First-principles data

When Br4 Cl2 Cs2 Ir1 in I4/mmm is calculated with r2SCAN meta-GGA, the volume is 33 Å³/atom. When lithium magnesium nickel hydride (Li₂MgNi₃H₉) in P3̄m1 (under biaxial strain of +3% in the (0001) plane) is calculated with vdW-DF-C09, the volume is 7 Å³/atom. When rubidium gold copper selenide (Rb₂AuCuSe₂) in C2/m is calculated with r2SCAN meta-GGA, the volume is 34 Å³/atom. When Br22 C10 in P1̄ is calculated with rVV10, the volume is 24 Å³/atom. We ran optB88-vdW on tungsten cobalt phosphide (W₄CoP) in P4/mcc and found that its volume is 14 Å³/atom. When rocksalt ScP is calculated with HSE06 hybrid DFT, the volume is 19 Å³/atom. In experiments on ScP (Fm-3m), the volume is 18.74 Å³/atom (diffraction). When Al4 As3 B1 Sb2 in Cm is calculated with MACE-MPA-0 (machine-learned potential), the volume is 23 Å³/atom. We ran GFN1-xTB (tight binding) on Ir8Ge in I4/mmm and found that its volume is 14 Å³/atom. When Ag4SrCS in P-6m2 is calculated with GGA-PBEsol, the volume is 20 Å³/atom. We ran rVV10 on Nb1 Se7 Te1 W3 in P3m1 (+1.5% uniaxial strain parallel to [11̄00]) and found that its volume is 22 Å³/atom. We ran PET-OMAD-S (machine-learned potential) on the Ru-Pt-Ag compound Ru₃Pt₂Ag in Cm (under biaxial strain of -0.5% in the (001) plane) and found that its volume is 14 Å³/atom. When Ti2MnRu3 in P4/mmm is calculated with PET-OMat-S (machine-learned potential), the volume is 14 Å³/atom.